DFT results

Formula; Space group; experiment; Method; Result
TiRhAl; P3m1; -; MACE-MPA-0 (machine-learned potential); "elastic stiffness constant C44 31.36 GPa; ν (Hill average) 0.360; polycrystalline P-wave velocity 4.661 km/s; v_t (polycrystal) 2.178 km/s; Θ_D (elastic) 295.1 K"
Pt; Fm-3m; C44 73.4 GPa (single crystal, 300 K, inelastic X-ray scattering), Poisson's ratio 0.377 (cast), longitudinal speed of sound 3.96 km/s (298 K), transverse speed of sound 1.69 km/s (fcc), Debye temperature 226 K (from elastic constants, derived from measured sound speeds); revTPSS; "elastic stiffness constant C44 75.28 GPa; ν (Hill average) 0.399; polycrystalline P-wave velocity 4.174 km/s; v_t (polycrystal) 1.713 km/s; Θ_D (elastic) 233.9 K"
B2NP; P-6m2; -; DFT (LDA); "elastic stiffness constant C44 10.27 GPa; ν (Hill average) 0.286"
KMo2AgC2; P-6m2; -; SevenNet-l3i5 (machine-learned potential); elastic stiffness constant C44 27.25 GPa
Zn2HgSTe2; P3m1; -; PET-MAD-S 1.6 (machine-learned potential); "elastic stiffness constant C44 19.14 GPa; ν (Hill average) 0.316; polycrystalline P-wave velocity 3.502 km/s; v_t (polycrystal) 1.818 km/s; Θ_D (elastic) 200.2 K"
chalcopyrite ZnSiAs2; I-42d; Debye temperature 347 K (chalcopyrite, calorimetric, 0 K value, low-temperature specific heat); PET-OMAD-S (machine-learned potential); "elastic stiffness constant C44 57.77 GPa; ν (Hill average) 0.245; polycrystalline P-wave velocity 5.235 km/s; v_t (polycrystal) 3.042 km/s; Θ_D (elastic) 362.0 K"
zirconium oxide sulfide (ZrOS); P2_13; -; DFT-PBE; "elastic stiffness constant C44 53.19 GPa; ν (Hill average) 0.327; polycrystalline P-wave velocity 6.418 km/s; v_t (polycrystal) 3.252 km/s; Θ_D (elastic) 432.6 K"
AlSc4N5; I4/m; -; PET-OMat-S (machine-learned potential); "elastic stiffness constant C44 164.7 GPa; ν (Hill average) 0.207; polycrystalline P-wave velocity 9.733 km/s; v_t (polycrystal) 5.917 km/s; Θ_D (elastic) 875.1 K"
B4NPAs2; R3m; -; PET-MAD-S 1.6 (machine-learned potential); "elastic stiffness constant C44 123.0 GPa; ν (Hill average) 0.286; hardness (Vickers, empirical estimate) 12.78 GPa; polycrystalline P-wave velocity 8.028 km/s; v_t (polycrystal) 4.394 km/s; Θ_D (elastic) 650.6 K"
L12 ScGa3; -; -; vdW-DF-cx; "elastic stiffness constant C44 41.38 GPa; ν (Hill average) 0.278; polycrystalline P-wave velocity 4.725 km/s; v_t (polycrystal) 2.620 km/s; Θ_D (elastic) 337.6 K"
MnPtPd2Ni4; P4mm; -; PET-OMat-S (machine-learned potential); "elastic stiffness constant C44 100.7 GPa; ν (Hill average) 0.304; polycrystalline P-wave velocity 4.859 km/s; v_t (polycrystal) 2.579 km/s; Θ_D (elastic) 365.5 K"
YErV2O8; I-4; -; MACE-MPA-0+D3(BJ) (machine-learned potential); "elastic stiffness constant C44 56.39 GPa; ν (Hill average) 0.324; polycrystalline P-wave velocity 6.315 km/s; v_t (polycrystal) 3.224 km/s; Θ_D (elastic) 469.9 K"